Calculated properties

With MACE-MPA-0 (machine-learned potential), we obtain for BHfZr (space group P2/m) (-1.6% (001) biaxial strain) an energy relative to the unstrained cell of 7.946 meV/atom and a mean in-plane stress, positive in tension of -4.870 GPa. Calculations on Pd3TaTeSe7 (space group Pm) (on the lattice of Pt3TaTeSe7) with rVV10 yield a mean distance to the nearest neighbour of 2.571 Å and a mean distance from the Pd site to its 6 nearest neighbours of 2.623 Å. With GGA-PBEsol, we obtain for Fe7Sc2 (space group C2/m) a mean distance from the Sc site to its 16 nearest neighbours of 2.857 Å. With GGA-PBEsol, we obtain for Ni5Au3 (space group Cmmm) a volume of 13 Å³ per atom. Calculations on BrCl3Cs2Yb (space group Cmcm) with GGA-PBEsol yield an electron effective mass of 0.38 electron masses. With MS-PBEl, we obtain for O8Ru3W (space group C2/m) (under 5 GPa) a density of states within about 0.4 eV of the Fermi level of 0.527 states/eV per atom. Calculations on Ge3Ta3W (space group R3m) with GGA-PBEsol (remark: doubtful) yield a density of states within about 0.2 eV of the Fermi level of 0.829 states/eV per atom. With CHGNet 0.3.0 (machine-learned potential), we obtain for GeSi5 (space group P-3m1) a lowest optical phonon at the zone centre (negative if imaginary) of 41.47 cm⁻¹. Calculations on cubic ScPb2TaO6 (space group Fm-3m) (at 12 GPa) with HSE yield a computed band gap of 3.7 eV. Calculations on LuNiZn4 (space group F-43m) with GGA-PBEsol (remark: without LO-TO splitting) yield a highest zone-center phonon of 316 cm⁻¹. With HISS, we obtain for C3HfTi3 (space group Cmcm) a computed band gap of 0.0 eV. With r²SCAN, we obtain for Ge2HfNiPd2 (space group P-4m2) a density of 10.24 g/cm³, a mean distance to the nearest neighbour of 2.604 Å, a lattice constant a of 3.811 Å, a lattice constant c of 6.647 Å and a mean distance from the Hf site to its 12 nearest neighbours of 2.761 Å. With HSE06+D3, we obtain for CH3Cl (space group Cmc2_1) (under 1.5 GPa) a computed band gap of 7.3 eV. With vdW-DF, we obtain for NbSn2Te8Zr (space group Pm) (remark: doubtful: the average over energy may be far from the value at the Fermi level itself, and can even change the other way) a density of states within about 0.4 eV of the Fermi level of 0.481 states/eV per atom. With HSE, we obtain for Au5Ge6Pd3Sn2Sr4 (space group Fmm2) (remark: doubtful: it includes the strain energy of another functional's geometry) a formation energy of -0.6 eV per atom. With r²SCAN, we obtain for CN3Ti2V2 (space group Cmmm) (+3.6% strain along [001], no Poisson relaxation) (remark: doubtful) an energy relative to the unstrained cell of 18.93 meV/atom. With DD-r2SCANH, we obtain for Ba3SSe2 (space group Immm) (applied [001]–[100] shear of +3%) a computed band gap of 3.4 eV. With HSE, we obtain for wolframite-type NiO4W a computed band gap of 3.4 eV. When NiO4W (P2/c) is measured, the band gap is 3.0 eV (monoclinic wolframite, powder, 300 K, optical absorption). Calculations on Al2Co3Ti3 (space group R32) with GGA-PBEsol yield a density of states within about 0.2 eV of the Fermi level of 0.943 states/eV per atom. Calculations on BMg2N3Zn (space group P6_3/mmc) with optB88-vdW yield a computed band gap of 1.0 eV. With DD-RSH-CAM, we obtain for Mg6S8Ti (space group Fm-3m) a computed smallest direct gap of 3.132 eV and a median energy of the optical transitions of 8.386 eV. Calculations on ordered Hg0.75Zn0.25S0.5Se0.5 (space group P3m1) (ε_[1-100] = +1%, uniaxial) with r²SCAN yield a volume of 26 Å³ per atom. With vdW-DF-cx, we obtain for GeHfO7Sr3 (space group I4mm) a computed band gap of 2.8 eV. With HSE, we obtain for X2-Y2SiO5 (space group C2/c) (+0.5% biaxial strain in the (010) plane) a computed smallest direct gap of 6.487 eV. When unstrained Y2SiO5 (C2/c) is measured, the optical gap is 6.69 eV (8 K).